Computed values

Experiment gives Mg2Ga (P-62c) a volume of 20.15 Å³/atom (diffraction). When Mg<sub>2</sub>Ga [No. 129] is calculated with PBEsol, the cell volume per atom is 20.5 A^3/atom.
When GaAlNP [No. 156] (under an applied pressure of 3 GPa) is calculated with PBEsol, the cell volume per atom is 15.0 A^3/atom.
We ran r²SCAN on Ba<sub>2</sub>Mg<sub>2</sub>Se<sub>3</sub>S [No. 25] and found that its cell volume per atom is 28.0 A^3/atom.
When Na<sub>2</sub>TlPO<sub>4</sub> [No. 121] is calculated with r²SCAN, the cell volume per atom is 14.4 A^3/atom.
When K<sub>4</sub>PdP<sub>2</sub>S<sub>8</sub> [No. 2] is calculated with r2SCAN+rVV10, the cell volume per atom is 25.3 A^3/atom.
When Pb<sub>6</sub>SiO<sub>8</sub> [No. 216] is calculated with WC, the cell volume per atom is 19.6 A^3/atom.
We ran PBEsol on Hf6CNO [P312] (-3% uniaxial strain along [1-100]) and found that its cell volume per atom is 15.0 A^3/atom.
We ran SevenNet-0 (machine-learned potential) on Cu<sub>2</sub>PbTe<sub>3</sub> [No. 44] (remark: doubtful: it relaxed to a cell whose proportions differ from the given one's by over 8%) and found that its cell volume per atom is 30.7 A^3/atom.
When In2AlN3 [P3m1] (at 10 GPa) is calculated with HSE06, the cell volume per atom is 13.0 A^3/atom.
When PtGeSi [No. 129] is calculated with PBEsol, the cell volume per atom is 17.0 A^3/atom.
When Ta<sub>3</sub>In [No. 123] (+1.2% isotropic strain within the (100) plane) is calculated with HISS+SOC, the cell volume per atom is 18.8 A^3/atom.
We ran HSE06 on RaCd<sub>2</sub>Sb<sub>2</sub> [No. 164] (under an applied pressure of 4 GPa) and found that its cell volume per atom is 31.2 A^3/atom.
When ordered Ta<sub>0.5</sub>Nb<sub>0.5</sub>S [No. 162] is calculated with r²SCAN, the cell volume per atom is 15.4 A^3/atom.
We ran PET-OMat-S (machine-learned potential) on Mg<sub>2</sub>Zn<sub>3</sub>SSe<sub>4</sub> [No. 160] (+0.8% isotropic strain within the (10-10) plane) and found that its cell volume per atom is 24.4 A^3/atom.
We ran HSE06 on VW2C2 [Immm] and found that its cell volume per atom is 11.0 A^3/atom.
We ran HISS on mercury gallium selenide (HgGa<sub>2</sub>Se<sub>4</sub>) [No. 111] and found that its cell volume per atom is 25.7 A^3/atom.
We ran r2SCAN+D4 on Bi<sub>2</sub>Se<sub>2</sub>IBr [No. 6] (uniaxial [001] strain of +2.4%) and found that its cell volume per atom is 34.5 A^3/atom.
We ran LDA on In<sub>2</sub>Ga<sub>2</sub>P<sub>3</sub>As [No. 42] and found that its cell volume per atom is 22.6 A^3/atom.
When MoRu<sub>3</sub>Si<sub>4</sub> [No. 146] is calculated with LDA, the cell volume per atom is 13.0 A^3/atom.
We ran MACE-MPA-0 (machine-learned potential) on Ag<sub>3</sub>BiS<sub>4</sub> [No. 12] and found that its cell volume per atom is 21.3 A^3/atom.
We ran r²SCAN on HfIrPdIn [No. 216] and found that its cell volume per atom is 17.3 A^3/atom.
We ran PET-OMat-S (machine-learned potential) on Fe<sub>3</sub>IrN [No. 221] and found that its cell volume per atom is 11.4 A^3/atom.
We ran MS-B86bl on LuAg<sub>2</sub>GaS<sub>4</sub> [No. 82] and found that its cell volume per atom is 24.1 A^3/atom.
We ran PBEsol on Zn2CdGe3As6 [C2] and found that its cell volume per atom is 23.2 A^3/atom.
We ran LDA on CdPbO<sub>3</sub> [No. 148] and found that its cell volume per atom is 13.6 A^3/atom.
We ran r²SCAN on Ba<sub>2</sub>AuP [No. 225] (-0.75% isotropic strain within the (111) plane) and found that its cell volume per atom is 30.4 A^3/atom.
When AgCo4Sn [F-43m] is calculated with optB86b-vdW, the cell volume per atom is 13.3 A^3/atom.
When tin tetrahydride (SnH<sub>4</sub>) [No. 15] (under an applied pressure of 2 GPa) is calculated with r2SCAN+D3(BJ)-ATM, the cell volume per atom is 12.1 A^3/atom.
We ran PET-OMat-S (machine-learned potential) on YCu<sub>2</sub>Si<sub>2</sub> [No. 139] and found that its cell volume per atom is 15.8 A^3/atom.
Experimentally, PdTe2 (P-3m1) has a volume of 23.90 Å³/atom (113 K, diffraction). When palladium ditelluride (PdTe<sub>2</sub>) [No. 58] is calculated with r2SCAN+SOC, the cell volume per atom is 25.9 A^3/atom.
When B<sub>2</sub>PAs [No. 115] is calculated with LDA, the cell volume per atom is 12.2 A^3/atom.
We ran PBEsol on YP<sub>2</sub> [No. 191] and found that its cell volume per atom is 18.1 A^3/atom.